DFT results

Calculations on FeCl2 (iron dichloride) (C2/m) with GGA-PBEsol (remark: not the ground state) yield a largest spin moment on one atom of 3.363 μB. Experiment gives FeCl2 (rhombohedral, R-3m) an ordered moment of 4.5 μB (for Fe, neutron diffraction).
Calculations on In4PAs2Sb (Pmm2) (biaxially strained by +1.2% in the (001) plane) with PET-OMat-S (machine-learned potential) yield an energy relative to the unstrained cell of 1.729 meV/atom and a mean in-plane stress, positive in tension of 0.755 GPa.
With r²SCAN, we obtain for indium gallium sulfide (InGaS3) (C2/m) a lattice constant a of 16.46 Å, a lattice constant b of 3.774 Å, a lattice constant c of 7.188 Å, a density of 4.268 g/cm³, a mean distance to the nearest neighbour of 2.339 Å and a β of the conventional cell of 101.9 °.
With LDA, we obtain for TiSi3C4 (P3m1) (ε_[11-20] = -4.5%, uniaxial) a mean transverse strain of 0.887 %.
With RPBE, we obtain for the Ca-Hf-Cd compound CaHfCd6 (P4/mmm) a calculated band gap of 0.00 eV.
Calculations on Co2Ge (dicobalt germanide) (P63/mmc) (at 15 GPa) with GGA-PBE yield a density of states within about 0.2 eV of the Fermi level of 0.919 states/eV per atom.
Calculations on ordered WGe0.2Si1.8 (Fmm2) (ε_[010] = -2.4%, uniaxial) with GGA-PBE (remark: doubtful: the average over energy may be far from the value at the Fermi level itself, and can even change the other way) yield a density of states within about 0.4 eV of the Fermi level of 0.154 states/eV per atom.
Calculations on PtP2SnSe6 (C2) (ε_[001] = +0.5%, uniaxial) with rev-vdW-DF2 yield a hole mass (harmonic mean over directions) of 2.058 m_e, an energy relative to the unstrained cell of 0.032 meV/atom and a uniaxial stress, positive in tension of 0.124 GPa.
With HSE06@PBE, we obtain for lead mercury zinc selenide (Pb6HgZnSe8) (P2/m) (biaxially strained by +2.4% in the (001) plane) a calculated smallest direct gap of 1.436 eV.
Calculations on SrNaIn2 (Fm-3m) (-2.4% uniaxial strain along [110], other dimensions held) with GGA-PBE yield a density of states within about 0.2 eV of the Fermi level of 0.517 states/eV per atom, a mean Fermi velocity of 7.907 10⁵ m/s, an energy relative to the unstrained cell of 2.395 meV/atom and a uniaxial stress, positive in tension of -1.132 GPa.
Calculations on calcium titanium manganese oxide (Ca2Ti2MnO8) (C2/m) (biaxially strained by +2% in the (001) plane) with r2SCANh (remark: doubtful: the step to a band edge, which was taken from another method's bands, may not hold here) yield a calculated band gap of 3.62 eV.
With SevenNet-0 (machine-learned potential), we obtain for the Y-Ni-Al compound YNi4Al (P-6m2) (ε_biax = +2% in the (10-10) plane, all other strains zero) an energy relative to the unstrained cell of 10.88 meV/atom and a mean in-plane stress, positive in tension of 5.870 GPa.
Calculations on In2O2ClBr (Pmm2) ([100]–[001] shear strain: +2.25%) with LDA yield a calculated band gap of 1.87 eV.
With LDA, we obtain for tantalum rhenium molybdenum phosphide (Ta2ReMoP4) (P3m1) (remark: doubtful: it includes the strain energy of another functional's geometry) a formation energy of -0.73 eV/atom.
With GGA-PBEsol, we obtain for Pb2HfRuO6 (I4mm) (on the lattice of Pb2HfZrO6) a mean distance to the nearest neighbour of 2.124 Å and a mean distance from the Ru site to its 6 nearest neighbours of 2.030 Å.
Calculations on ReCl6 (rhenium(VI) chloride) (R-3) with rev-vdW-DF2 yield a density of states within about 0.2 eV of the Fermi level of 0.630 states/eV per atom, a spin polarisation near the Fermi level of 69.69 % and a largest spin moment on one atom of 0.772 μB.
With GGA-PBE, we obtain for nickel gallium aluminum boride (Ni4Ga2AlB2) (P4/mmm) a volume of 10.8 Å³/atom.
With GGA-PBEsol, we obtain for BaSrZr2O6 (P4/mmm) (+3% biaxial strain in the (001) plane) a mean electron effective mass of 0.51 m_e.
Calculations on rock-salt potassium fluoride with PW91 yield a calculated smallest direct gap of 6.056 eV. As measured, it has a band gap of 11.0 eV.
With GGA-PBE, we obtain for V2MnGeP (P63/mmc) a formation energy of -0.33 eV/atom.
Calculations on CuAu-ordered InGaSb2 (P-4m2) (+1% biaxial strain in the (001) plane) with LDA (remark: without LO-TO splitting) yield a highest zone-center phonon frequency of 200 cm-1.
With PBE+D3(BJ), we obtain for ordered TiS0.5Se1.5 (P-3m1) (ordered, space group P-3m1, 25% unlike pairs) a density of states within about 0.4 eV of the Fermi level of 0.313 states/eV per atom and an energy relative to the P3m1 order of 0.030 meV/atom.
Calculations on indium aluminum phosphide (InAl2P3) (P3m1) (lattice fixed to that of InAl2As3) with GW (G0W0 from LDA) yield a calculated smallest direct gap of 1.936 eV.
With SCAN, we obtain for In2Al3P3As2 (R3m) (biaxially strained by +0.8% in the (0001) plane) a hole mass (harmonic mean over directions) of 0.268 m_e.
With optB86b-vdW, we obtain for fcc platinum a volume of 15.4 Å³/atom. Experiment gives Pt (Fm-3m) a volume of 15.09 Å³/atom (diffraction).
Calculations on HfSiC2 (Cm) ([001]–[010] shear strain: +1.2%) with GLLB-SC yield a hole mass (harmonic mean over directions) of 1.478 m_e.
Calculations on the Co-Ni-Al compound CoNi5Al6 (P2/m) (ε_biax = -2.4% in the (001) plane, all other strains zero) with MACE-MPA-0 (machine-learned potential) yield an energy relative to the unstrained cell of 18.70 meV/atom and a mean in-plane stress, positive in tension of -11.17 GPa.
With GGA-PBEsol, we obtain for lanthanum yttrium scandium oxide (LaYSc2O6) (Cm) a calculated band gap of 3.25 eV.
With PBE0@PBE, we obtain for ordered AlP0.875As0.125 (Pmm2) (ε_[010] = +1%, uniaxial) a calculated smallest direct gap of 2.842 eV.
With GGA-PBE, we obtain for cadmium mercury zinc telluride (CdHgZnTe3) (P3m1) a volume of 34.6 Å³/atom.
With GGA-PBE, we obtain for Hf3ReS8 (Pmm2) a density of states within about 0.4 eV of the Fermi level of 0.257 states/eV per atom.
With SevenNet-0 (machine-learned potential), we obtain for Rb2PbSeSO6 (R-3m) an elastic constant C44 of 6.54 GPa, a Poisson's ratio (Hill average) of 0.343, a longitudinal speed of sound in a polycrystal of 2.930 km/s, a transverse speed of sound in a polycrystal of 1.434 km/s and an elastic Debye temperature of 179.1 K.